DFT results

Cd1 O3 Zn2 (Cm, No. 8) was studied in PET-OMAD-S (machine-learned potential), where its volume equals 13.1 Å³ per atom.

Within MACE-MPA-0 (machine-learned potential), Sn (Ia-3) (at 2.5 GPa) is found to have a volume of 31.3 Å³ per atom. As measured, Sn (I41/amd) at ambient pressure has a volume of 27.06 Å³/atom (298 K, diffraction).

Within PBE, In1 N6 Sc5 (P2/m, No. 10) (+0.8% (001) biaxial strain) is found to have a volume of 11.9 Å³ per atom.

Within PET-OMat-S+D3(BJ) (machine-learned potential), Mo4S5Se3 (P3m1) (+1.2% biaxial strain in the (0001) plane) is found to have a volume of 18.6 Å³ per atom.

beta-diplatinum silicide (-1.5% (0001) biaxial strain) was studied in r2SCAN+SOC, where its volume equals 14.4 Å³ per atom. Measurements on unstrained Pt2Si (I4/mmm) find a volume of 15.49 Å³/atom (diffraction).

Within r²SCAN, Bi1 Ca3 Cl3 (Pm-3m, No. 221) is found to have a volume of 30.9 Å³ per atom.

C1 N4 Si2 (Aea2, No. 41) (-2.4% (001) biaxial strain) was studied in PBEsol, where its volume equals 12.8 Å³ per atom.

N7 Ti4 V3 (C2/m, No. 12) ([100] axis strained uniaxially by +2%) was studied in GFN1-xTB (tight binding), where its volume equals 8.4 Å³ per atom.

zinc blende aluminum phosphide was studied in optB88-vdW, where its volume equals 20.8 Å³ per atom.

ordered Ga0.25Al0.75As (Amm2, No. 38) was studied in PBEsol, where its volume equals 22.9 Å³ per atom.

Tl3BiF6 (Fm-3m) was studied in PBE, where its volume equals 23.6 Å³ per atom.

Within SevenNet-0 (machine-learned potential), ordered Al0.25Ga0.75Sb (P3m1, No. 156) (under 6 GPa pressure) is found to have a volume of 27.1 Å³ per atom.

Within GFN1-xTB (tight binding), W (Im-3m) is found to have a volume of 17.1 Å³ per atom. Experiment gives it a volume of 15.85 Å³/atom (298 K, diffraction).

Within PBE+D3(BJ), Au1 Bi1 O2 (P4mm, No. 99) is found to have a volume of 15.5 Å³ per atom.

N4 O1 S1 Si4 (Cm, No. 8) was studied in SevenNet-0+D3(BJ) (machine-learned potential), where its volume equals 12.4 Å³ per atom.

PtNiCu2Al4 (Pmmm) (-1% biaxial strain in the (001) plane) was studied in PBEsol, where its volume equals 12.9 Å³ per atom.

Within PBE, Cd1 Pd1 (Pm-3m, No. 221) is found to have a volume of 17.6 Å³ per atom. In the lab, Cd1 Pd1 (P4/mmm) shows a volume of 16.64 Å³/atom (diffraction).

Within PBEsol, ordered In0.125Al0.875N (Pm, No. 6) is found to have a volume of 11.0 Å³ per atom.

Within PBE, As2 Ga3 P1 (P63mc, No. 186) is found to have a volume of 23.0 Å³ per atom.

Within CHGNet 0.3.0 (machine-learned potential), CoPtNi (Imm2) is found to have a volume of 12.6 Å³ per atom.

WSiC2 (P63mc) (-2% biaxial strain in the (11-20) plane) was studied in PET-OMat-S (machine-learned potential), where its volume equals 11.5 Å³ per atom.

Within r²SCAN, ordered W0.375Mo0.625N (C2/m, No. 12) ([001] axis strained uniaxially by -1%) (remark: doubtful: the cell may not be fully relaxed) is found to have a volume of 10.0 Å³ per atom.

Sr2HfTiO6 (I4/m) was studied in PBE, where its volume equals 13.1 Å³ per atom.

SiC (silicon carbide) (P63/mmc, No. 194) (under 2 GPa pressure) was studied in r2SCAN+rVV10, where its volume equals 13.9 Å³ per atom. Experimentally, SiC (R3m) at ambient pressure has a volume of 10.33 Å³/atom (diffraction).